When MgTe (F-43m, cubic) is calculated with HSE06 hybrid DFT, the calculated direct band gap is 3.27 eV and the calculated fundamental gap including spin–orbit effects is 2.99 eV. In the lab, it shows a band gap of 3.6 eV and a band gap of 3.5 eV (quoted in the Experimental column of Table 1).
When Ag2MgSiS4 (I-42m) is calculated with r2SCANh, the calculated direct band gap is 2.74 eV, the calculated fundamental gap including spin–orbit effects is 2.63 eV, the crystal density is 3.80 g cm⁻³ and the energy relative to the most stable decomposition products is 27 meV atom⁻¹.